Formula & Space group & System & Theory & Calculated band gap [eV] & experiment \\
\hline
orthorhombic TaYN₂O & Pmc2₁ & (010) slab, 12.2 Å slab & HISS+SOC & 3.69 & bulk TaYN2O (alloy, Pnma): band gap = 2.1 eV (diffuse reflectance) \\
orthorhombic Fe₂GeO₅ & Cmcm & (001) slab, 14.2 Å slab & HSE12s & 2.55 & - \\
monoclinic Ba₄N₂BrI & C2/m & - & r2SCAN0 & 2.80 & - \\
triclinic Al₄Cu₄TeSe₃S₄ & P1 & - & HSE06 hybrid DFT & 2.43 & - \\
trigonal CoSeS & P3m1 & freestanding sheet, 1-layer-thick film & HSE06 hybrid DFT & 0.00 & - \\
PdY₅Te₄ & - & slab cut parallel to the (110) plane, ~13 Å thick, indexed on the ordered crystal's axes & HSE06 hybrid DFT & 0.00 & - \\
tetragonal AlNaSe₂ & I4/mcm & (100) slab, 3.8 Å slab & HSE06 hybrid DFT & 3.70 & - \\
rhombohedral Ti₄C & R3̄m & - & HSE06 hybrid DFT & 0.00 & - \\
rhombohedral MoV₆ & R3̄ & (112̄0) slab, 16.7 Å slab & HSE06 hybrid DFT & 0.00 & - \\
Ta3MoRu10Co2 & I4/mmm & - & BEEF-vdW & 0.00 & - \\
monoclinic Bi₃Sb₂S & C2/m & - & r2SCAN meta-GGA & 0.00 & - \\
tetragonal Co₅BSi₂ & I4/mcm & (101) slab, 7.7 Å slab & r2SCAN meta-GGA & 0.00 & - \\